Computed values

Task: estimate the r²SCAN result for ZrW6 (Fmmm, orthorhombic).
Answer: lattice constant a 3.187 Å, lattice constant b 4.559 Å, lattice constant c 32.04 Å, density 17.04 g/cm³, mean distance to the nearest neighbour 2.729 Å and mean distance from Zr to its 8 nearest neighbours 2.865 Å

Task: estimate the GGA-PBE result for ZrSiC2 (P6_3mc, hexagonal).
Answer: lattice constant a 3.314 Å, lattice constant c 11.29 Å, density 4.434 g/cm³, mean distance to the nearest neighbour 1.984 Å and shortest distance between two atoms 1.910 Å

Task: estimate the GGA-PBE result for substitutional Mn on the vanadium site (Mn_V) in TiVO3 (R-3, rhombohedral) (1 in 8).
Answer: lattice constant a 5.067 Å, lattice constant c 14.10 Å, mean distance from the doped site to its 6 nearest neighbours 2.141 Å and change in volume per atom 0.566 %

As measured, AgCuS (Cmcm) has a = 4.06, b = 6.66, c = 7.99 Å (diffraction, on the paper's own axes).
Task: estimate the r²SCAN result for AgCuS (Cmcm).
Answer: lattice constant a 3.935 Å, lattice constant b 6.765 Å and lattice constant c 8.258 Å

Q: What does GGA-PBE give for Au substituting for Pt in PtAgCuIn (Pmmm) (25% Au)?
A: The lattice constant a is 4.019 Å, the lattice constant b is 4.001 Å, the lattice constant c is 4.185 Å, the mean distance from the doped site to its 12 nearest neighbours is 2.899 Å and the change in volume per atom is 1.389 %.

Q: What does GGA-PBEsol give for substitutional Ge on the Ga site (Ge_Ga) in InGaAl2N4 (P-42m, tetragonal) (under +1% of biaxial strain in the (001) plane, 1 in 4)?
A: The lattice constant a is 4.607 Å, the lattice constant c is 4.515 Å, the mean distance from the doped site to its 4 nearest neighbours is 1.916 Å and the change in volume per atom is 0.518 %.

Q: What does LDA give for substitutional Sn on the Si site (Sn_Si) (site 3 of 6) in Si6CGe5 (Cm, monoclinic) (1 in 18)?
A: The lattice constant a is 10.56 Å, the lattice constant b is 3.770 Å, the lattice constant c is 12.32 Å, the mean distance from the doped site to its 4 nearest neighbours is 2.521 Å and the change in volume per atom is 1.918 %.

Q: What does GGA-PBE give for MgZnSiO4 (Imma, orthorhombic)?
A: The lattice constant a is 5.759 Å, the lattice constant b is 5.846 Å and the lattice constant c is 8.193 Å.